{"formula": "α-Si3N4", "case": "+3% (11-20) biaxial strain, out-of-plane dimension fixed", "xc": "GGA-PBEsol", "computed energy band gap [eV]": 4.32, "measured": "unstrained Si3N4 (P31c): optical gap 5.6 eV (powder, diffuse reflectance edge)"}
{"formula": "MgCdSn2O4", "sg": "P3m1", "xc": "PET-OMat-S (machine-learned potential)", "cell volume per atom [Å3/atom]": 18.4}
{"formula": "SrSc2HfO6", "sg": "Imm2, no. 44", "case": "+0.75% (001) biaxial strain", "xc": "GGA-PBEsol", "CBM effective mass [m₀]": 1.34}
{"formula": "MnP-type PtSi", "xc": "CHGNet 0.3.0 (machine-learned potential)", "cell volume per atom [Å3/atom]": 15.6, "measured": "volume 14.79 Å³/atom (diffraction)"}
{"formula": "Bi3SbTe6", "sg": "Pm, no. 6", "xc": "PBE+D3(BJ)", "computed energy band gap [eV]": 0.19}
{"formula": "NbV", "sg": "Cmmm, no. 65", "case": "+2.4% (010) biaxial strain", "xc": "GGA-PBEsol", "D(E) averaged from about 0.2 eV below to about 0.2 eV above EF [states/eV per atom]": 1.691, "avg. Fermi velocity vF [10⁵ m/s]": 3.902, "direction-averaged in-plane stress σip (positive for tension) [GPa]": 3.962}
{"formula": "PbSi2CGe2", "sg": "P3m1", "xc": "r2SCAN+rVV10", "cell volume per atom [Å3/atom]": 18.7}
{"formula": "NiAl7", "sg": "Cmmm, no. 65", "xc": "WC", "remark": "doubtful: the k-mesh, or the interpolation on it, may be too coarse", "D(E) averaged from about 0.2 eV below to about 0.2 eV above EF [states/eV per atom]": 0.387}
{"formula": "NbW2Mo", "sg": "P4mm", "xc": "PW91", "D(E) averaged from about 0.2 eV below to about 0.2 eV above EF [states/eV per atom]": 0.446, "avg. Fermi velocity vF [10⁵ m/s]": 7.569}
{"formula": "Mg2SeTe", "sg": "Pmn2_1, no. 31", "xc": "GGA-PBEsol", "remark": "doubtful", "mh* (harmonic average over directions) [m₀]": 0.501}
{"formula": "Sc3PbC", "sg": "Pm-3m", "xc": "WC", "D(E) averaged from about 0.2 eV below to about 0.2 eV above EF [states/eV per atom]": 0.522}
{"formula": "AuNi3", "sg": "Pm-3m", "xc": "WC", "cell volume per atom [Å3/atom]": 12.3}
{"formula": "Sr2HfTiO6", "sg": "P4/mmm, no. 123", "xc": "GGA-PBEsol", "formation energy per atom [eV atom⁻¹]": -3.28}
{"formula": "Co2NiSi6", "sg": "P-3m1, no. 164", "case": "-0.5% (0001) biaxial strain", "xc": "PET-OMat-S (machine-learned potential)", "cell volume per atom [Å3/atom]": 12.8}
{"formula": "Mg3ZnO4", "sg": "Pm-3m, no. 221", "case": "+2% (001) biaxial strain", "xc": "r²SCAN", "energy relative to the unstrained structure [meV atom⁻¹]": 6.968, "direction-averaged in-plane stress σip (positive for tension) [GPa]": 5.985}
{"formula": "SrPbSc4O8", "sg": "Amm2, no. 38", "xc": "MACE-MPA-0 (machine-learned potential)", "arithmetic mean of the Voigt and Reuss shear moduli [GPa]": 65.32, "polycrystalline Young's modulus (Hill) [GPa]": 167.7, "ν_VRH": 0.284, "speed of sound (longitudinal, polycrystalline) [km/s]": 6.298, "shear sound speed (polycrystalline) [km/s]": 3.460, "Debye temperature from elastic wave velocities [K]": 487.1}
{"formula": "HgZnSSe", "sg": "P3m1", "case": "-0.8% biaxial strain in the (0001) plane", "xc": "GGA-PBEsol", "relative change in the (0001) interplanar spacing [%]": 0.591}
{"formula": "VReSe4", "sg": "P-6m2, no. 187", "xc": "revPBE", "remark": "doubtful: it includes the strain energy of another functional's geometry", "formation energy per atom [eV atom⁻¹]": -0.31}
{"formula": "Cs2KAsI6", "sg": "Fm-3m, no. 225", "xc": "GGA-PBEsol", "remark": "doubtful", "mh* (harmonic average over directions) [m₀]": 1.069}
{"formula": "GaBNP", "sg": "P-6m2, no. 187", "xc": "LDA", "cell volume per atom [Å3/atom]": 15.0}
{"formula": "VN", "sg": "P6_3/mmc, no. 194", "case": "+1% (0001) biaxial strain, out-of-plane dimension fixed", "xc": "PET-OMat-S (machine-learned potential)", "remark": "without LO-TO splitting", "maximum zone-center phonon frequency (no LO-TO splitting) [cm⁻¹]": 658}
{"formula": "TaNbC2", "sg": "P-3m1, no. 164", "xc": "GGA-PBE", "D(E) averaged from about 0.4 eV below to about 0.4 eV above EF [states/eV per atom]": 0.337, "energy relative to the P3m1 ordering [meV atom⁻¹]": 1.962}
{"formula": "TaPtS2Se2", "sg": "C2/m, no. 12", "xc": "LDA", "D(E) averaged from about 0.2 eV below to about 0.2 eV above EF [states/eV per atom]": 0.544}
{"formula": "NiAs-type TiSb", "sg": "P63/mmc", "case": "+2% uniaxial strain along [0001]", "xc": "GGA-PBEsol", "D(E) averaged from about 0.2 eV below to about 0.2 eV above EF [states/eV per atom]": 0.946, "avg. Fermi velocity vF [10⁵ m/s]": 2.525, "energy relative to the unstrained structure [meV atom⁻¹]": 1.653, "axial stress under uniaxial loading (tensile positive) [GPa]": 1.328}